Computed values

Compound; Space group; Case; Functional; Result; experiment
Au; Fm-3m; -; r2SCAN meta-GGA; "longitudinal speed of sound 3.10 km/s; transverse speed of sound 0.997 km/s; Debye temperature 129 K"; longitudinal speed of sound 3.24 km/s (polycrystal, 295 K), transverse speed of sound 1200 m/s (293 K, hard-drawn), Debye temperature 165 K (low-temperature value)
Ni; -; -; r²SCAN+rVV10; spin moment of Ni 0.81 μB; ordered moment 0.6 μB (fcc, for Ni, 0 K, neutron diffraction)
barite-type BaCrO4; -; -; B3LYP; volume 16.2 Å³/atom; volume 15.38 Å³/atom (diffraction)
Tl2S; R3; on the r2SCAN+rVV10 structure; an optimally tuned hybrid with spin-orbit coupling; calculated least direct gap 1.34 eV; band gap 1.12 eV (anti-CdI2-type superstructure, optical absorption)
tetragonal RbPb2Br5; I4/mcm, tetragonal; lattice parameters and atomic positions from r2SCAN+rVV10; r²SCANh; calculated least direct gap 4.07 eV; optical gap 3.42 eV (polarized optical absorption edge)
GaBr3; P21/c; -; HSE06 hybrid DFT; volume 42.8 Å³/atom; volume 32.76 Å³/atom (diffraction)
SrMgSnSe4; Fdd2; -; HSE06 hybrid DFT; volume 29.3 Å³/atom; volume 28.47 Å³/atom (293 K, diffraction)
Na2ZnGe2Se6; I4/mcm; -; PBE0; calculated least direct gap 3.28 eV; -
orthorhombic ZnGeN2; -; -; r²SCAN-L; "lattice constant a 5.464 Å; lattice constant b 6.448 Å; lattice constant c 5.210 Å"; a = 6.45, b = 5.462, c = 5.193 Å (ordered orthorhombic, wurtzite-derived, powder X-ray diffraction, on the paper's own axes)
trigonal Cs2HfF6; P-3m1, trigonal; -; r²SCAN+rVV10; volume 18.8 Å³/atom; volume 19.65 Å³/atom (diffraction)
orthorhombic SbSBr; Pnma, orthorhombic; -; DFT (PBEsol); energy of formation -0.47 eV/atom; -
trigonal Ba3MgNb2O9; P-3m1, trigonal; -; B3LYP; calculated band gap 4.63 eV; -